Simulation summary

Compound, Space group, Case, Method, Cell volume per atom [Å3/atom], experiment
NbScCa₂O₆, #123, -, BLYP, 13.5, -
AlRuBi₂O₆, #225, 4 GPa, PBEsol, 11.2, -
Mn₃MoO₈, #10, "biaxial ε∥ = -2%, (001) plane", PBE, 9.7, -
AuTlNP, #160, 3 GPa, r2SCAN, 19.2, -
HgBi2, Fmmm, -, PBEsol, 29.4, -
MoZrLi₂O₄, #187, "biaxial ε∥ = -3%, (0001) plane", MACE-MPA-0 (machine-learned potential), 10.3, -
SnAg₂Mn, #225, -, MACE-MPA-0 (machine-learned potential), 18.8, -
PbCl2, P42/mnm, -, LAK, 34.8, PbCl2 (Pnma): volume 25.91 Å³/atom (diffraction)